Simulation summary

Na8SeS3 (Pm-3m) by optB88-vdW -> me* 0.28 mₑ
MgCd3Se3S (R3m) by r²SCAN+D3(BJ)-ATM -> ε(0) 8.7
Sr2Sb2O7 (Imma) by RS-DDH -> theoretical bandgap energy 4.25 eV [expt.: band gap = 3.86 eV (powder, UV-vis diffuse reflectance)]
SrYZn2Si2 (P-3m1) by LDA -> theoretical bandgap energy 0.00 eV
galena (PbS) (Fm-3m), +1.5% shear strain between [110] and [001] by r²SCAN+rVV10 -> E(ε) − E(0) 0.368 meV atom⁻¹, τ_shear 0.301 GPa
SrYAu2Ga2 (P-3m1) by MACE-MPA-0 (machine-learned potential) -> bulk modulus B 55 GPa
ZrNi2In (Fm-3m), in the TiNi2In lattice by PBEsol -> min. optical phonon freq. at Γ (imag. as negative) 136.5 cm-1
ZrTa2SiC2 (P63mc) by HISS -> electronic DOS in a window of about ±0.4 eV centered on the Fermi energy 0.282 states/eV per atom
Sn2Ge3SiN8 (R3m) by optB88-vdW (remark: doubtful) -> direction-averaged hole mass mh (harmonic mean) 0.744 mₑ
V2AlC (R3m) by r2SCAN -> intrinsic resistivity at 300 K 19.3 micro-ohm cm [expt.: V2AlC (P63/mmc): resistivity = 26 μΩ cm (295 K)]
NbWRhAl (P4mm) by HISS+SOC -> theoretical bandgap energy 0.00 eV
InAlAsP (P2221) by LC-ωPBE+SOC -> theoretical bandgap energy 6.03 eV
BaSr2BPO3 (P63mc) by PBEsol -> ε(0) 13.5
ZrNb2N3 (P4/nmm) by r2SCAN -> electronic DOS in a window of about ±0.4 eV centered on the Fermi energy 0.397 states/eV per atom
γ-TaNO, (100) biaxial strain, ε = -1.2% by r2SCAN -> min. optical phonon freq. at Γ (imag. as negative) 74.54 cm-1, average ε∞ 6.696, n∞ (orientational average) 2.588
Cd3ZnSe4 (P3m1), in the Cd3ZnS4 lattice by HSE06 -> theoretical smallest direct gap 1.973 eV
TiRh7 (Fm-3m), (001) in-plane biaxial strain of +3%, no out-of-plane cell relaxation by r2SCAN -> min. optical phonon freq. at Γ (imag. as negative) 99.26 cm-1
Ta3W2Co (P4/mmm) by RPA@r²SCAN -> ΔHf -0.07 eV per atom
K2AuCuTe2 (C2/m) by r²SCAN+D4 -> direction-averaged hole mass mh (harmonic mean) 0.361 mₑ
FeIr3Rh (Cm) by r2SCAN (remark: not the ground state) -> mean interatomic distance between iridium and its 12 nearest neighbouring atoms 2.692 angstrom, mean interatomic distance between rhodium and its 12 nearest neighbouring atoms 2.694 angstrom
Ta2CrRu (Fm-3m), on the lattice of Ta2WRu by LDA -> electronic DOS in a window of about ±0.2 eV centered on the Fermi energy 0.321 states/eV per atom, Fermi velocity averaged over the Fermi surface 4.354 10⁵ m/s, maximum local spin moment 0.000 μB
Mg2RuIn2Ga (C2/m) by r2SCAN -> volumetric mass density 6.387 g/cm3, avg. NN distance rNN 2.777 angstrom, a 9.144 angstrom, b-axis lattice constant 5.856 angstrom, cell parameter along the c axis 5.238 angstrom, lattice angle β of the conventional cell 123.6 °
Ge3Sn4 (R3m) by PBEsol (remark: metallic, and in good metals electrons carry most of the heat; the lattice part leaves out scattering by electrons, so may be too high) -> min. optical phonon freq. at Γ (imag. as negative) 23.50 cm-1, average lattice thermal conductivity at 300 K 7.651 W/(m·K), c-axis lattice thermal conductivity at 300 K 5.578 W/(m·K)
MgCd2SeSTe (Cm), +3% biaxial strain in the (001) plane by PBEsol -> min. optical phonon freq. at Γ (imag. as negative) 47.97 cm-1
ScSbO4 (P2/c) by r2SCAN -> ε(0) 14.3
Ca3PbS4 (P4/mmm) by r2SCAN -> a 4.087 angstrom, cell parameter along the c axis 11.56 angstrom, volumetric mass density 3.920 g/cm3, avg. NN distance rNN 2.851 angstrom, shortest Pb–neighbor distance in the first coordination shell 2.890 angstrom, longest Pb–neighbour distance in the first coordination sphere 2.961 angstrom
La4Se5S (P-1) by SCAN+rVV10 -> ΔHf -2.22 eV per atom
LiAgTaNbO6 (R3) by HSE06 -> volume per atom 11.6 Å³/atom
LiGaSe2 (I-42d) by PBEsol -> direction-averaged hole mass mh (harmonic mean) 0.430 mₑ, GH 17.07 GPa, Hill Young's modulus EH 44.63 GPa, elastic constant C11 54.11 GPa, elastic constant C12 25.57 GPa, elastic constant C13 34.08 GPa
NaLiZnSnSe4 (Pc) by PET-OMat-S (machine-learned potential) -> volume per atom 28.0 Å³/atom
ZnTa2O6 (P42/mnm), uniaxial strain ε = +1.5% along [001] by HSE06 -> theoretical smallest direct gap 4.453 eV [expt.: unstrained ZnTa2O6 (Pbcn): band gap = 4.36 eV]
Mg2Ni3As (R-3m) by r2SCAN -> ΔHf -0.37 eV per atom